compound & symmetry & system & experimental value & theory & remark & calculated minimum direct band gap [eV] \\
\hline
Ga6TeSe2S3 & - & sheet, -1.6% uniaxial strain along a shortest lattice vector & - & HSE06@PBE & - & 2.660 \\
Ge3Si5 & Pmm2 & +3% biaxial strain in the (001) plane & - & PBE0 & doubtful: the step to a band edge, which was taken from another method's bands, may not hold here & 1.293 \\
NbLiO3 & P4mm & [001]–[110] shear strain: +3.38% & unstrained NbLiO3 (R3c): smallest direct gap 3.9 eV (single crystal, 298 K, direct transition) & HSE06@PBE & - & 4.614 \\
Li2PNO2 & Cmc21 & (010) plane strained biaxially by +2% & - & PBEsol & - & 5.566 \\
Ta3Al3N8 & P-6 & - & - & HSE06@PBE & - & 3.098 \\
Ti3CaSr2O9 & P4/mmm & at a pressure of 6 GPa & - & HSE06 & - & 3.808 \\
B1 PbTe & - & - & smallest direct gap 0.32 eV (rocksalt, 300 K, direct) & LDA+SOC & - & 0.209 \\
AlGa2As3 & Cm & - & - & PBEsol & - & 0.723 \\
AlGa2Sc2N5 & I-4m2 & - & - & HSE06 & - & 3.466 \\
GeS & - & two-dimensional (2D) nanosheet & - & PBE & - & 1.917 \\
Zn3CO & R32 & - & - & LDA & - & 1.437 \\
SnZrPb2O6 & P4/mmm & in the Ba2ZrSnO6 lattice & - & HSE06@PBE & - & 3.445 \\
TlCl & Cmcm & - & TlCl (Pm-3m): smallest direct gap 3.42 eV & GW (G₀W₀@PBE) & - & 3.500 \\
ordered MoSe1.5Te0.5 & P3m1 & (0001) plane strained biaxially by +1.2% & MoSe1.5Te0.5 (alloy, P63/mmc): optical gap 1.42 eV (1 layer, photoluminescence peak) & r2SCAN & - & 0.709 \\
InAl3YN5 & Imm2 & in the YSc3InN5 lattice & - & PBEsol & - & 0.630 \\
valentinite (Sb2O3) & - & (010) plane strained biaxially by +1% & unstrained Sb2O3 (orthorhombic, Pccn): optical gap 3.3 eV & PBEsol & - & 2.048 \\
V2O5 & Cmcm & - & V2O5 (Pmmn): smallest direct gap 2.3 eV (powder, diffuse reflectance) & PBE+D3(BJ) & - & 2.286 \\
AlYLa2O6 & R-3 & - & - & LDA & - & 4.318 \\
Ti2SrBaO6 & P4mm & (001) plane strained biaxially by -1.6% & Ti2SrBaO6 (alloy, Pm-3m): smallest direct gap 3.96 eV (film, optical transmittance) & PBE0+D3(BJ)-ATM & - & 4.174 \\
Ga3As2N & - & two-dimensional (2D) nanosheet & - & HSE03 & - & 1.042 \\
ScCuCs2Cl6 & P-3m1 & - & - & revTPSS & - & 1.812 \\
AlN & F-43m & -0.75% strain applied along the [111] axis & AlN (F-43m): smallest direct gap 5.93 eV (film, spectroscopic ellipsometry) & GW (G₀W₀@PBE) & - & 5.588 \\
MgZnO2 & C2/m & +3% biaxial strain in the (001) plane & MgZnO2 (alloy, P63mc): band gap 4.5 eV (film) & HSE06@PBE & - & 3.895 \\
ordered GaTe0.5Se0.5 & - & two-dimensional (2D) nanosheet, uniaxially strained by +2% along a shortest lattice vector, transverse dimensions unchanged & - & HSE06@PBE & - & 1.753 \\
AlGa2N3 & P3m1 & (0001) plane strained biaxially by +3% & AlGa2N3 (alloy, P63mc): band gap 4.09 eV (film, photoluminescence peak) & HSEsol & - & 3.163 \\
Cu2O & Pn-3m & - & band gap 2.0 eV (0 K) & PBE+D3(BJ) & - & 0.447 \\
AlBiO3 & R3m & - & - & HSE06 & - & 4.162 \\
ZnHgCd2S4 & Cm & - & - & PBE0 & - & 2.053 \\
ordered GaTe0.25Se0.75 & P3m1 & - & - & GW (G₀W₀@PBE) & - & 1.199 \\
SnZrBa2O6 & P4/mmm & - & BaZr0.5Sn0.5O3 (alloy, Pm-3m): band gap 4.2 eV (UV-vis diffuse reflectance at room temperature) & LAK & - & 5.138 \\
low quartz (SiO2) & - & at a pressure of 10 GPa & SiO2 (P42/mnm) at ambient pressure: optical gap 8.75 eV (single crystal, 290 K, optical absorption threshold) & GW (G₀W₀@PBE) & - & 9.414 \\
cubic SnBaO3 & - & - & smallest direct gap 3.1 eV (cubic perovskite, single crystal, optical transmission) & HSE06@PBE & - & 2.979 \\